Calculated properties

aluminium monoxycarbide (Al2CO) in I-42d, no. 122, uniaxially strained by +2% along [100]; r2SCAN; cell parameter along the c axis: 9.147 Å; density: 3.041 g cm⁻³; avg. NN distance rNN: 1.922 Å; shortest Al–neighbor distance in the first coordination shell: 1.909 Å; distance from Al to its farthest first-shell neighbor: 1.973 Å; mean transverse normal strain: -0.767 % [observed: unstrained Al2CO (wurtzite, P63mc): density 3.09 g/cm³ (X-ray density)]
GaAl2P3 in I-4m2, no. 119, uniaxially strained by +1.2% along [001]; HSE06; calculated Eg^dir: 2.667 eV
Ni5Al3 in Im-3m; MACE-MPA-0 (machine-learned potential) (remark: without LO-TO splitting); highest-frequency Γ mode without LO–TO splitting: 354 cm⁻¹
Ti3Nb3W2Al4 in I4/mmm, no. 139; r2SCAN; cell volume per atom: 16.4 Å^3/atom
lead diselenide (PbSe2) in I4/mcm, no. 140, uniaxially strained by -0.75% along [100]; PET-OMAD-S (machine-learned potential) (remark: without LO-TO splitting); highest-frequency Γ mode without LO–TO splitting: 251 cm⁻¹
Cd4MgSe5 in R-3m, no. 166; HSE06; E_form: -0.76 eV/atom
Pb5SSe2Te2 in R3m; PBEsol (remark: doubtful); electron band mass: 0.12 m_e
HfZrAsP in P-6m2, no. 187; PBEsol; bulk elastic modulus: 143 GPa
NbNiPt in C2/c, no. 15, under biaxial strain of +1.5% in the (001) plane; PBEsol; lowest Γ-point phonon frequency excluding acoustic modes (imaginary reported as negative): 87.99 cm⁻¹
CsPbBr3 in I4/mcm; r2SCAN; εs: 21.0 [observed: CsPbBr3 (Pnma): static permittivity 20.5 (MHz dielectric measurement)]
Sc2HfIn3 in P4/mmm, no. 123; PBEsol; bulk elastic modulus: 84 GPa
K3Sc3Se2STe3 in Cm, no. 8; LDA (remark: doubtful); electron band mass: 0.57 m_e
WVS3Te in P3m1, no. 156; rVV10; DOS within ~0.2 eV of EF: 0.263 states/eV per atom; spin polarization P close to the Fermi level: -54.95 %; Hill-averaged shear modulus GH: 27.80 GPa; E_VRH: 70.54 GPa; C11: 164.8 GPa; C12: 49.05 GPa
MgPbSn2Te4 in P2/m, +3% biaxial strain in the (001) plane; PET-MAD-S 1.6 (machine-learned potential); cell volume per atom: 32.7 Å^3/atom
Pd9AlIn2 in Immm, no. 71; HSEsol; cell volume per atom: 15.1 Å^3/atom
InGaSe2 in C2/c, no. 15; r2SCAN; calculated energy band gap: 0.57 eV
LuIn3GaN5 in R3m, no. 160; HSE06; cell volume per atom: 14.9 Å^3/atom
Ca2PtO4 in Pbam, no. 55; r2SCAN; E_form: -2.21 eV/atom
Zr2SSe2Te in Pm, no. 6, uniaxially strained by +0.8% along [001]; HSE06+D3(BJ) (remark: doubtful: the gap is so narrow that the bands may be crossed or inverted); calculated energy band gap: 0.09 eV
Ga5AsSb4 in Cm; PBEsol; cell volume per atom: 27.3 Å^3/atom
Pt2AuIn in P4/mmm, no. 123; PBEsol; ΘD (elastic): 256.1 K
NaLiS in F-43m; r2SCAN; electron band mass: 0.37 m_e
α-quartz SiO2 in P3221, +4.5% shear strain between [1-100] and [0001]; r2SCAN+D3(BJ); strain energy Es: 4.957 meV per atom; shear stress: 2.876 GPa
Ta6C5 in C2/m, no. 12; PBEsol (remark: without LO-TO splitting); highest-frequency Γ mode without LO–TO splitting: 732 cm⁻¹
Zr5Sn in Cmmm, no. 65; PET-OMat-S (machine-learned potential); E_form: -0.24 eV/atom
BaPt2P4 in Immm, no. 71; r2SCAN+SOC; DOS within ~0.2 eV of EF: 0.205 states/eV per atom
stannite copper cadmium tin sulphide; PBEsol; highest Gamma-point phonon wavenumber of the calculated cell: 338.8 cm⁻¹
InGa4PAs4 in R3m, no. 160, at 2 GPa; PBEsol; cell volume per atom: 22.6 Å^3/atom
La6MnZnN2 in I4/mmm, +2.4% biaxial strain in the (110) plane, other dimensions held; r2SCAN (remark: doubtful); lowest Γ-point phonon frequency excluding acoustic modes (imaginary reported as negative): -140.5 cm⁻¹
WMoRh2 in Pmm2, no. 25; HSE06; DOS within ~0.2 eV of EF: 0.601 states/eV per atom
RuNO2F6 in Cmmm, no. 65; r2SCAN+rVV10; maximum spin magnetic moment on a single atom: 1.822 Bohr magnetons
Nb5Ni in P4/mmm, no. 123; HSE06; cell volume per atom: 16.6 Å^3/atom [observed: Nb5Ni (Fd-3m): volume 16.44 Å³/atom (diffraction)]